Calculated properties

PBEsol+D3 predicts that a 2D sheet of CdCl2 [R-3m, No. 166] (1L) has a calculated minimum vertical band gap of 4.261 eV. As measured, bulk CdCl2 (R-3m) has a band gap of 6.4 eV (single crystal, near-normal-incidence reflectance).
MACE-MPA-0 (machine-learned potential) gives Ni4PdMnCo6Fe4 [Fmmm, No. 69] a shear modulus (VRH average) of 79.95 GPa, a Hill Young's modulus E_H of 206.1 GPa, a highest phonon frequency at q = 0 for the cell used in the calculation of 260.7 cm⁻¹, an energy relative to the composition-weighted average of Fe2Co3MnNi2 and Fe2Co3PdNi2 in their Pmmm forms of 8.471 meV/atom, a Hill-averaged Poisson ratio of 0.289 and an isotropic aggregate V_P of 5.574 km s⁻¹.
GGA-PBE gives the (11-20) surface plane of ZrHf2Lu [P-6m2, No. 187] (6.4 Å thick film) an E_vac − E_F of 3.07 eV.
LDA gives C_N (site 2 of 6) in Al5GaN6 [Cm, No. 8] (site fraction 1/18) a total magnetization of the cell of 1 Bohr magnetons and a highest spin moment of any atom of 0.539 Bohr magnetons.
LDA predicts that the (110) surface plane of SnSiGe2 [I-42d, No. 122] (H-passivated thin film, t = 4.2 Å) has a conduction band minimum below the vacuum level of 3.30 eV.
PET-OMAD-S (machine-learned potential) gives SnAg2BaSe4 [I222, No. 23] a volume per atom of 27.2 Å³/atom. Experiment gives it a volume of 27.81 Å³/atom (298 K, diffraction).
GGA-PBEsol predicts that the (010) surface plane of Bi2Pb2Te5 [Cm, No. 8] (6.3 Å thick film) has a surface formation energy of 0.16 J/m².
vdW-DF gives Va_Al^{0} in AlN [R-3m, No. 166] ((111) biaxial strain ε = +0.8%, 32-atom cell, N-rich limit) a formation energy E_f of 4.27 eV.
GGA-PBEsol predicts that Y3InP4 [Pm-3m] has a DOS within ~0.4 eV of E_F of 0.232 states/eV per atom.
LDA gives a 2D sheet of NiFeS2 a DOS within ~0.4 eV of E_F of 0.865 states/eV per atom, a DOS spin polarization near E_F of 25.40 % and a highest spin moment of any atom of 0.906 Bohr magnetons.
r²SCAN+rVV10 predicts that a neutral Te vacancy (site 2 of 4) in W3MoSe4Te4 [Pm] (24-atom cell) has an average outward movement of the atoms coordinating the defect site of -0.064 Å and a maximum atomic displacement in the host lattice of 0.100 Å.
GGA-PBEsol gives CoWP [Pnma] a volume per atom of 11.9 Å³/atom.
GGA-PBEsol predicts that hcp Re [P63/mmc] has a DOS within ~0.2 eV of E_F of 0.780 states/eV per atom.
revPBE+D3(BJ) gives N_O in anti-CdCl2-type Cs2O (25% N substitution) a total magnetization of the cell of 1 Bohr magnetons and a highest spin moment of any atom of 1.001 Bohr magnetons.
LDA predicts that the (010) surface of HfWO4 [Cmmm] (10.4 Å film) (remark: doubtful: it includes the strain energy of another functional's geometry) has a surface formation energy of 1.29 J/m².
GGA-PBEsol gives MgB2TiO6 [R-3, No. 148] an a-axis lattice constant of 4.657 Å and a c-axis lattice parameter of 14.52 Å.
GGA-PBE predicts that a thin film exposing the (001) face of Cd (slab thickness of about 11 Å) has an a-axis lattice constant of 3.191 Å, an average nearest-neighbor distance of 3.176 Å and a thickness between the outermost atoms of 9.201 Å.
vdW-DF gives the (100) surface plane of PdCo2 [Immm, No. 71] (3.9 Å thick film) a magnetic moment per atom of 1.37 Bohr magnetons per atom.
r²SCAN gives wurtzite CdSe [P63mc] a formation energy of -0.76 eV per atom. In the lab, it shows a formation enthalpy of -144.8 kJ/mol (hexagonal, 298 K).
GGA-PBE predicts that CaFCl [P63/mmc] has a calculated largest gap near E_F of 5.541 eV and a calculated energy gap between occupied and unoccupied states of 5.541 eV.
GGA-PBE gives spinel MnFe2O4 [Fd-3m] (remark: not the ground state; doubtful) a formation energy of -1.22 eV per atom. Experimentally, MnFe2O4 (Fd-3m) has a formation enthalpy of -1230 kJ/mol (298 K, thermochemical tables).
GGA-PBEsol predicts that the (11-20) surface plane of Zn4S3Se [P3m1, No. 156] (5.7 Å thick film) has a calculated minimum vertical band gap of 2.660 eV.
PET-OMat-S (machine-learned potential) gives Ge substituting for Al in InAlO3 [R3c] (1 in 8) a substitution energy of 4.62 eV.
PET-OMat-S (machine-learned potential) predicts that rock-salt ScN [Fm-3m, No. 225] has a formation energy of -1.97 eV per atom. Experimentally, ScN (Fm-3m) has a formation enthalpy of -1.474 eV/atom (single crystal, 298 K).
r²SCAN+SOC predicts that a neutral La vacancy in LaCuGa3 [I4mm] (25-atom cell, from the pure elements) (remark: doubtful: it includes the strain energy of another functional's geometry) has a formation energy E_f of 4.34 eV.
r²SCAN gives the (10-10) surface plane of NiZnTe2 [P-3m1, No. 164] (7.3 Å thick film) a DOS within ~0.2 eV of E_F of 0.462 states/eV per atom.
GGA-PBE predicts that the (10-10) surface plane of LiCl [P63mc, No. 186] (13.6 Å thick film) has an IP of 7.47 eV.
HSE06@PBE predicts that the (11-20) surface plane of PbCdSSe [R3m, No. 160] (8.2 Å thick film) has a conduction band minimum below the vacuum level of 3.38 eV.
r²SCAN gives SnTiO4 [P21/c, No. 14] (remark: doubtful: it includes the strain energy of another functional's geometry) a formation energy of -2.47 eV per atom.
GGA-PBE predicts that TaTiO4 [P21/c, No. 14] has a volume per atom of 11.5 Å³/atom.
GGA-PBEsol predicts that In3ScO6 [R3, No. 146] has an average electron effective mass of 0.25 m_0.
rev-vdW-DF2 predicts that NbTi4N5 [C2/m, No. 12] has a DOS within ~0.4 eV of E_F of 0.441 states/eV per atom.